{"compound": "Sn₂O₃", "space_group": "P2₁/c", "system": "-1.5% biaxial strain in the (001) plane", "method": "DFT (PBEsol)", "strain energy [meV per atom]": 4.011, "direction-averaged in-plane stress σip (positive for tension) [GPa]": -3.110}
{"compound": "ScAgAlSn", "space_group": "Pmmm", "method": "LAK", "average DOS within approximately ±0.2 eV of the Fermi level [states/eV per atom]": 0.312, "average vF [10⁵ m/s]": 7.998}
{"compound": "MoAu₂", "space_group": "C2/c", "method": "AM05", "theoretical bandgap energy [eV]": 0.00}
{"compound": "MnPd₂Pb", "space_group": "Fm3̄m", "system": "+2.4% biaxial strain in the (001) plane", "method": "LAK", "net magnetic moment μ [Bohr magnetons per atom]": 1.12}
{"compound": "La₅AgS₈", "space_group": "F4̄3m", "method": "DFT (LDA)", "cell volume per atom [Å3/atom]": 28.6}
{"compound": "Be₃ZnS₃Se", "space_group": "P3m1", "method": "BLYP+U", "remark": "without LO-TO splitting", "ω_max(Γ) [1/cm]": 591}
{"compound": "Cu₂B₂STe₃", "space_group": "C2", "method": "WC", "me* [mₑ]": 0.38}
{"compound": "YClI₂", "space_group": "C2/m", "method": "DFT (LDA)", "ΔHf [eV per atom]": -2.04}
{"compound": "CuAu-ordered CuInS₂", "space_group": "P4̄m2", "measured": "CuInS2 (I-42d): highest zone-centre phonon = 328 cm⁻¹ (infrared spectroscopy)", "method": "DFT (LDA)", "remark": "without LO-TO splitting", "ω_max(Γ) [1/cm]": 316}
{"compound": "MgSb₄O₈", "space_group": "P1̄", "method": "r2SCAN+D3(BJ)-ATM", "me* [mₑ]": 1.10}
{"compound": "In₃AlN₂SbP", "space_group": "Cm", "method": "DFT (PBEsol)", "cell volume per atom [Å3/atom]": 20.5}
{"compound": "TaNb2Mn", "space_group": "Immm", "method": "DFT (PBEsol)", "remark": "without LO-TO splitting", "ω_max(Γ) [1/cm]": 279}